Calculated properties

## tetragonal Mg2La2Sb2N [I4/mmm, no. 139]
r2SCAN+D3(BJ)-ATM results
calculated electronic band gap: 0.00 eV

## kesterite ZnCu2GeSe4
PET-OMat-S (machine-learned potential) results
atomic volume: 22.5 Å³ per atom
expt.: ZnCu2GeSe4 (I-42m): volume = 21.73 Å³/atom (diffraction)

## CsK2AsO4 [I-42m]
MACE-MPA-0 (machine-learned potential) results
remark: without LO-TO splitting
highest phonon wavenumber at q = 0 (without LO–TO splitting): 742 cm⁻¹

## tetragonal Ir3Co4Ni [P4mm, no. 99]
MACE-MPA-0 (machine-learned potential) results
remark: without LO-TO splitting
highest phonon wavenumber at q = 0 (without LO–TO splitting): 230 cm⁻¹